{"formula": "hexagonal CoPd5 intermetallic", "sg": "P-62m, No. 189", "case": "under biaxial strain of +2.25% in the (10-10) plane", "xc": "HSE06", "remark": "doubtful: the cells may be in different spin or electronic states, so their differences needn't come from the stated change", "magnetic moment per atom [μB per atom]": 0.66}
{"formula": "BiTeF", "sg": "P3m1", "case": "+1.6% uniaxial strain along [11-20], other dimensions held", "xc": "HSE06+D3", "remark": "doubtful: a control may not isolate what it is meant to, or may not be quite as described; without LO-TO splitting", "highest Γ-point phonon frequency [cm-1]": 172}
{"formula": "trigonal IrSCl", "sg": "P3m1, No. 156", "xc": "rVV10", "volume [Å^3/atom]": 19.9}
{"formula": "trigonal lutetium aluminum silicide (LuAl2Si2)", "sg": "P-3m1, No. 164", "case": "+1.6% biaxial strain parallel to (0001), zero out-of-plane strain", "xc": "PBEsol", "DOS within ~0.2 eV of EF [states/eV per atom]": 0.284, "elastic strain energy [meV atom⁻¹]": 5.847, "direction-averaged in-plane stress σip (positive for tension) [GPa]": 2.979}
{"formula": "tetragonal TiTaNiAu intermetallic", "sg": "P4mm, No. 99", "xc": "SevenNet-l3i5 (machine-learned potential)", "remark": "without LO-TO splitting", "highest Γ-point phonon frequency [cm-1]": 238}
{"formula": "LiNbOsSi", "sg": "F-43m", "xc": "PBEsol", "K0 [GPa]": 207}
{"formula": "rhombohedral strontium lanthanum bismuth oxide (Sr2LaBiO6)", "sg": "R-3, No. 148", "xc": "HSE06", "volume [Å^3/atom]": 16.0}
{"formula": "rhombohedral Li3NbS3Te", "sg": "R3m, No. 160", "case": "under biaxial strain of -2% in the (0001) plane", "xc": "TM", "theoretical VBM–CBM gap [eV]": 2.29}
{"formula": "trigonal potassium lutetium selenide (KLuSe2)", "sg": "P-3m1, No. 164", "xc": "mBEEF", "volume [Å^3/atom]": 28.2}
{"formula": "cubic V2WTi intermetallic", "sg": "Fm-3m, No. 225", "case": "at p = 3 GPa", "xc": "PBEsol", "volume [Å^3/atom]": 14.1}
{"formula": "rhombohedral GaAl3AsSb3", "sg": "R3m, No. 160", "xc": "TASK", "me* [m₀]": 0.13}
{"formula": "tetragonal CuIn2AsSe2", "sg": "I-4m2, No. 119", "case": "under biaxial strain of +3% in the (001) plane", "xc": "MACE-MPA-0 (machine-learned potential)", "volume [Å^3/atom]": 27.4}
{"formula": "monoclinic PbSnSeS", "sg": "C2/m, No. 12", "xc": "r2SCAN", "crystallographic density Dx [g/cc]": 6.725, "mean nearest-neighbour (NN) spacing [Å]": 2.964, "cell length a [Å]": 14.09, "unit-cell edge length b [Å]": 4.240, "c-axis length [Å]": 7.335, "β angle of the conventional unit cell [degrees]": 99.92}
{"formula": "tetragonal calcium zinc oxide (Ca3ZnO4)", "sg": "I4/mmm, No. 139", "xc": "PBEsol", "elastic stiffness c33 [GPa]": 254.6, "elastic stiffness c44 [GPa]": 75.27, "Hill-averaged Poisson ratio": 0.249, "polycrystalline longitudinal sound velocity [km/s]": 7.420, "polycrystalline shear wave velocity [km/s]": 4.292, "θD from elastic constants [K]": 609.7}
{"formula": "monoclinic BClBrI", "sg": "P2_1/m, No. 11", "xc": "SCAN+rVV10", "me* [m₀]": 1.97}
{"formula": "L12 Pd3Sn", "sg": "Pm-3m", "case": "-1.5% biaxial strain in the (111) plane", "xc": "r2SCAN", "elastic strain energy [meV atom⁻¹]": 6.705, "direction-averaged in-plane stress σip (positive for tension) [GPa]": -4.763}
{"formula": "CrGa2O4", "sg": "P-3m1", "xc": "rVV10", "cell length a [Å]": 3.212, "c-axis length [Å]": 9.417, "crystallographic density Dx [g/cc]": 5.043, "mean nearest-neighbour (NN) spacing [Å]": 1.954}
{"formula": "trigonal RhPd intermetallic", "sg": "P-3m1, No. 164", "xc": "LDA (VWN)+SOC", "DOS within ~0.2 eV of EF [states/eV per atom]": 1.890, "average vF [10⁵ m/s]": 2.597}
{"formula": "monoclinic PbZn3SSe3", "sg": "Cm, No. 8", "xc": "r2SCAN", "remark": "without LO-TO splitting", "highest Γ-point phonon frequency [cm-1]": 327}
{"formula": "tetragonal CaGeP2", "sg": "I-42d, No. 122", "xc": "r2SCAN", "ΔEf [eV per atom]": -0.63}
{"formula": "orthorhombic tin silicide (SnSi11)", "sg": "Pmm2, No. 25", "xc": "PBEsol", "volume [Å^3/atom]": 21.1}
{"formula": "vacancy-ordered double perovskite Cs2ZrBr6", "sg": "Fm-3m, No. 225", "xc": "HSE06", "theoretical VBM–CBM gap [eV]": 4.03, "experiment": "Cs2ZrBr6 (Fm-3m): optical gap 3.76 eV (nanostructure, UV-visible absorption onset)"}
{"formula": "orthorhombic Na3TaSe2S2", "sg": "Fmm2, No. 42", "xc": "PBEsol", "mean clamped-ion dielectric constant": 3.710, "directionally averaged long-wavelength refractive index": 1.926}
{"formula": "monoclinic CuInSn intermetallic", "sg": "P2/m, No. 10", "case": "at the lattice parameters of AgInSn", "xc": "PBEsol", "mean nearest-neighbour (NN) spacing [Å]": 2.848, "mean bond length between the Cu site and its 11 nearest neighbours [Å]": 2.933}
{"formula": "CaMgPd2Si2", "sg": "P-3m1", "case": "on the lattice of CaMgPd2Ga2", "xc": "HSE06", "DOS within ~0.2 eV of EF [states/eV per atom]": 0.359}
{"formula": "tetragonal Ba2MgTe2I2", "sg": "I4/mmm, No. 139", "xc": "PBEsol+D3(BJ)", "remark": "doubtful: it includes the strain energy of another functional's geometry", "ΔEf [eV per atom]": -1.59}
{"formula": "tetragonal lanthanum cobalt phosphide (LaCoP)", "sg": "I4_1md, No. 109", "case": "under biaxial strain of +1.6% in the (001) plane", "xc": "r²SCAN+SOC", "DOS within ~0.2 eV of EF [states/eV per atom]": 1.051, "elastic strain energy [meV atom⁻¹]": 5.464, "direction-averaged in-plane stress σip (positive for tension) [GPa]": 2.718}
{"formula": "Co4GaAl2Sn", "sg": "Pmmm", "xc": "AM05", "magnetic moment per atom [μB per atom]": 0.19}
{"formula": "orthorhombic gallium aluminum phosphide (GaAl2P3)", "sg": "Imm2, No. 44", "case": "at p = 8 GPa", "xc": "r2SCAN", "lowest zone-centre optic mode frequency (negative when imaginary) [cm-1]": 111.9, "average lattice thermal conductivity at 300 K [W/mK]": 51.28, "lattice thermal conductivity (κxx + κyy + κzz)/3 at 300 K with one isotope per element [W/mK]": 52.53}
{"formula": "rhombohedral scandium indium gallium nitride (Sc2In2GaN5)", "sg": "R3m, No. 160", "xc": "mTASK", "remark": "doubtful", "me* [m₀]": 0.22}
{"formula": "tetragonal CaSc2Au3 intermetallic", "sg": "P4/mmm, No. 123", "xc": "rSCAN", "DOS within ~0.2 eV of EF [states/eV per atom]": 0.661}
{"formula": "elpasolite Cs2NaLuF6", "xc": "PBEsol", "remark": "without LO-TO splitting", "highest Γ-point phonon frequency [cm-1]": 476}